In experiments on SnSe (Pnma), the work function is 3.9 eV. The (110) surface plane of rocksalt tin selenide (d$_{slab}$ = 10.5 Å) was studied in r2SCAN+rVV10, where its E$_{vac}$ − E$_F$ equals 4.2 eV.
In the lab, TaN (phase not stated) shows a work function of 4.3 eV (film, approximate, gate metal). Within PBE, the (10-10) surface of TaN (P63/mmc) (10.1 Å film) is found to have an E$_{vac}$ − E$_F$ of 4.4 eV.
As measured, YSi2 (phase not stated) has a work function of 3.48 eV (thermionic emission). The (11-20) surface plane of AlB2-type yttrium disilicide (d$_{slab}$ = 4.1 Å) was studied in PBEsol, where its E$_{vac}$ − E$_F$ equals 4.4 eV.
Within PBE, the (100) surface plane of h-Al$_2$Ti (d$_{slab}$ = 3.9 Å) is found to have an E$_{vac}$ − E$_F$ of 4.2 eV.
Experimentally, HfN (Fm-3m) has a work function of 3.7 eV. Within r2SCAN, the (10-10) surface plane of HfN (hafnium nitride) (P6$_3$/mmc, hexagonal) (d$_{slab}$ = 13.6 Å) is found to have an E$_{vac}$ − E$_F$ of 4.0 eV.
The (100) surface of Co2HfSi2 (I4/mmm) (5.5 Å film) was studied in PW91, where its E$_{vac}$ − E$_F$ equals 4.3 eV.
Within r2SCAN, the (001) surface plane of Nb-W compound Nb$_2$W$_5$ (C2/m, monoclinic) (d$_{slab}$ = 15.7 Å) is found to have an E$_{vac}$ − E$_F$ of 3.8 eV.
A (100)-oriented slab of lanthanum scandium telluride LaScTe (about 9 Å thick, orientation given in the ordered crystal's axes, with niobium in place of the outermost scandium) was studied in PBE, where its E$_{vac}$ − E$_F$ equals 3.1 eV.
Within PBE, the (100) surface plane of titanium iridium silicide TiIrSi$_2$ (Pmn2$_1$, orthorhombic) (d$_{slab}$ = 7.8 Å) is found to have an E$_{vac}$ − E$_F$ of 4.7 eV.
When the (001) surface of TaC (Fm-3m) is measured, the work function is 4.3 eV ((001) face, experiment quoted from Aizawa). Within revPBE, the (001) surface plane of rocksalt tantalum carbide (d$_{slab}$ = 11.1 Å) is found to have an E$_{vac}$ − E$_F$ of 3.5 eV.
A (11-20)-oriented slab of calcium aluminum silicide CaAl$_2$Si$_2$ (≈8 Å thick, Ca → Y substitution at the outermost Ca sites) was studied in PBE, where its E$_{vac}$ − E$_F$ equals 3.9 eV.
A (100)-oriented slab of Hf-Ti compound HfTi$_2$ (roughly 7 Å in thickness, a {111} face of the cubic parent, outermost titanium substituted with tantalum) was studied in r2SCAN, where its E$_{vac}$ − E$_F$ equals 4.5 eV.
Within PBE, the (11-20) surface of InPb (R-3m) (3.5 Å film) is found to have an E$_{vac}$ − E$_F$ of 3.8 eV.
Within LDA, the (001) surface plane of zirconium titanium nitride ZrTi$_2$N$_3$ (Immm, orthorhombic) (d$_{slab}$ = 18.6 Å) is found to have an E$_{vac}$ − E$_F$ of 3.7 eV.
Within LDA, the (100) surface of Ga3Al2As3Sb2 (I-4m2) (6.3 Å film) is found to have an E$_{vac}$ − E$_F$ of 4.9 eV.
Within r2SCAN+D3(BJ)-ATM, the (010) surface plane of ordered NbAs$_{0.5}$P$_{0.5}$ (Imm2, orthorhombic) (d$_{slab}$ = 8.5 Å) is found to have an E$_{vac}$ − E$_F$ of 4.6 eV.
The (001) surface plane of tantalum niobium germanide Ta$_2$NbGe$_6$ (C222, orthorhombic) (d$_{slab}$ = 13.6 Å) was studied in PBE, where its E$_{vac}$ − E$_F$ equals 4.4 eV.
The (11-20) surface plane of AgBiS$_2$ (silver bismuth sulfide) (R-3m, rhombohedral) (d$_{slab}$ = 6.0 Å) was studied in PBEsol, where its E$_{vac}$ − E$_F$ equals 4.5 eV.
Within PBEsol, the (11-20) surface plane of tungsten titanium carbide WTi$_3$C$_4$ (R-3m, rhombohedral) (d$_{slab}$ = 4.6 Å) is found to have an E$_{vac}$ − E$_F$ of 3.9 eV.
Within PBE, the point defect I$_{\mathrm{Te}}$ in a sheet of Sb$_2$Se$_2$Te (+1.5% in-plane biaxial strain, 1 in 7 substituted) (remark: doubtful) is found to have an E$_{vac}$ − E$_F$ of 4.0 eV.
The (10-10) surface plane of alpha-tantalum hemicarbide (P-3m1, trigonal) (d$_{slab}$ = 8.1 Å) was studied in PBE, where its E$_{vac}$ − E$_F$ equals 3.7 eV.
Within PBEsol, the (010) surface plane of CN$_2$Ta$_3$ (Ama2, orthorhombic) (d$_{slab}$ = 13.5 Å) is found to have an E$_{vac}$ − E$_F$ of 4.7 eV.
Within r2SCAN, the (0001) surface plane of Re-Fe compound ReFe$_3$ (P6$_3$/mmc, hexagonal) (d$_{slab}$ = 8.0 Å) (remark: doubtful) is found to have an E$_{vac}$ − E$_F$ of 5.2 eV.
Experimentally, Y (P63/mmc) has a work function of 3.07 eV (thermionic). Within r2SCAN, the (10-11) surface plane of hcp yttrium (d$_{slab}$ = 8.2 Å) is found to have an E$_{vac}$ − E$_F$ of 3.2 eV.
Within PBE, the (100) surface plane of La-Cu-Al compound LaCuAl$_3$ (I4mm, tetragonal) (d$_{slab}$ = 4.3 Å) is found to have an E$_{vac}$ − E$_F$ of 4.0 eV.
A two-dimensional crystal of ZrTe$_2$ (zirconium ditelluride) (P-3m1, trigonal) (2L) was studied in LDA, where its E$_{vac}$ − E$_F$ equals 5.1 eV.
Within LDA, the (10-10) surface of CoNiSi4 (R-3m) (6.5 Å film) is found to have an E$_{vac}$ − E$_F$ of 5.0 eV.
Within r2SCAN, the (001) surface of Cu2NiSn (Cmcm) (4.3 Å film) is found to have an E$_{vac}$ − E$_F$ of 4.5 eV.
Within PBE, the (110) surface of RuNiSi2 (P4/mmm) (8.2 Å film) is found to have an E$_{vac}$ − E$_F$ of 4.7 eV.
The (0001) surface plane of Li-Ag compound Li$_3$Ag (P6$_3$/mmc, hexagonal) (d$_{slab}$ = 7.0 Å) was studied in PBEsol, where its E$_{vac}$ − E$_F$ equals 3.5 eV.
When TaS2 (P63/mmc) is measured, the work function is 5.6 eV. Within PBE+D3(BJ), a sheet of 6R-TaS2 (R3m) (2 layers) (remark: doubtful) is found to have an E$_{vac}$ − E$_F$ of 5.9 eV.
The (001) surface of epsilon-FeSi (P213) (8.8 Å film) was studied in PBEsol (remark: doubtful), where its E$_{vac}$ − E$_F$ equals 4.7 eV.